Q: What does DFT (r2SCAN) give for rock-salt HfN (Fm-3m)?
A: The mean atomic volume is 12 A^3/atom.
In experiments on it, the volume is 11.53 Å³/atom (diffraction).

Task: estimate the DFT (r2SCAN) result for BaZnPF (P4/nmm).
Answer: mean atomic volume 20 A^3/atom
When BaZnPF (P4/nmm) is measured, the volume is 20.42 Å³/atom (293 K, diffraction).

Q: What does DFT (r2SCAN) give for a (001)-oriented surface of HfAg3 (Pmmn)?
A: The E_surf is 1.4 J/m².

Task: estimate the DFT (r2SCAN) result for B2 CaCd.
Answer: width of the photon-energy interval showing hyperbolic behaviour 0.00 eV, CIE 1976 a,b chroma 12, L* value 75.2, color coordinate a* -10, b* -7 and plasma energy (minimum over polarisation directions) 6.48 eV